Simulation summary

rubidium sodium selenide Rb5NaSe3 (Imm2)
functional: r2SCAN+rVV10
D_calc: 3.20 g/cc
formation energy with respect to competing phases: 57 meV/atom
cohesive energy Ec: 2.71 eV atom⁻¹

yttrium iron carbide Y3Fe2C3 (I4/mmm)
functional: r2SCAN meta-GGA
E_form: -0.26 eV atom⁻¹

RbNbO3 (P63/mmc)
functional: r2SCAN meta-GGA
D_calc: 5.05 g/cc
formation energy with respect to competing phases: 88 meV/atom
cohesive energy Ec: 5.78 eV atom⁻¹

α-MnTe (P63/mmc)
functional: HSE06 hybrid DFT
E_form: -0.71 eV atom⁻¹
lab value: formation enthalpy -109 kJ/mol (at 298 K, from electromotive forces at 300–450 K)

samarium osmium silicide SmOs2Si2 (I4/mmm)
functional: r2SCAN meta-GGA
E_form: -0.78 eV atom⁻¹

potassium silver copper fluoride K2AgCuF6 (P2_1/c)
functional: r2SCAN meta-GGA
E_form: -2.24 eV atom⁻¹

Ca2PBr (R-3m)
functional: HSE06 hybrid DFT
calculated smallest valence-to-conduction band separation at the same k-point: 2.65 eV

NaMgCl3 (R-3)
functional: r2SCAN meta-GGA
high-frequency dielectric constant ε∞ (r2SCAN): 2.61

tungsten osmium boride WOsB2 (Pmc2_1)
functional: r2SCAN meta-GGA
modulus of rigidity: 115.6 GPa
E: 313 GPa

Ta7V2O9 (P4/mmm)
functional: GGA-PBE
maximum on-site magnetic moment: 0.64 μ_B
net magnetization: 0.08 T
spin polarization ratio at the Fermi energy (absolute value): 32 %
energy of the lowest non-ferromagnetic order relative to the ferromagnetic state: 0.0 meV per magnetic atom

MgZr2Zn6 intermetallic (P6/mmm)
functional: GGA-PBE
magnetic moment: 0.00 μB per atom

barium cobalt oxide Ba8Co8O23 (P6_3/mmc)
functional: r2SCAN+U
E_form: -1.98 eV atom⁻¹